Crystal	Symmetry	Theory	Remark	Result	experiment
SrZnO2	Cmcm	r2SCAN	-	volume 13.9 Å³ per atom	SrZnO2 (Pnma): volume = 13.90 Å³/atom (diffraction)
SrMgAg	I4/mmm	r2SCAN	-	formation energy -0.21 eV per atom	-
ordered Hg0.75Zn0.25S0.75Te0.25	Pm, No. 6	PBEsol	-	formation energy -0.29 eV per atom	-
Ga7NP6	I-4m2, No. 119	HSE06	-	lowest optical phonon at the zone centre (negative if imaginary) 63.92 cm⁻¹	-
MgNbIrNi	F-43m	SevenNet-l3i5 (machine-learned potential)	without LO-TO splitting	highest zone-center phonon 293 cm⁻¹	-
RbAuSeSO8	P1, No. 1	r2SCAN+D4	doubtful: it includes the strain energy of another functional's geometry	formation energy -1.08 eV per atom	-
In2AlSb3	P3m1, No. 156	PBEsol on HSE06 bands + SOC	-	electron mobility at 300 K (mean over directions) 15970 cm²/(V s); electron mobility at 300 K (in the basal plane) 16050 cm²/(V s); electron mobility at 300 K (along c) 15800 cm²/(V s); hole mobility at 300 K (mean over directions) 902.0 cm²/(V s); hole mobility at 300 K (in the basal plane) 1189 cm²/(V s); hole mobility at 300 K (along c) 327.6 cm²/(V s)	-
Nb4SiC2Sb	P-6m2	r2SCAN	-	density 7.589 g/cm³; mean distance to the nearest neighbour 2.359 Å; lattice constant a 3.303 Å; lattice constant c 12.63 Å; mean distance from the Nb site to its 3 nearest neighbours 2.227 Å	-
ordered BeHg0.5Zn0.5S2	Cm, No. 8	PBEsol	-	volume 17.9 Å³ per atom	-
TaNb2Co6Ga3	Immm, No. 71	r2SCAN	-	density 9.921 g/cm³; mean distance to the nearest neighbour 2.560 Å; lattice constant a 4.186 Å; lattice constant b 5.918 Å; lattice constant c 12.56 Å; mean distance from Ta to its 8 nearest neighbours 2.558 Å	-
Ga5BAs6	Pmm2, No. 25	r2SCAN	-	formation energy -0.33 eV per atom	-
ordered SiS0.5Te0.5Se	Cm, No. 8	optPBE-vdW	-	lowest optical phonon at the zone centre (negative if imaginary) 47.94 cm⁻¹	-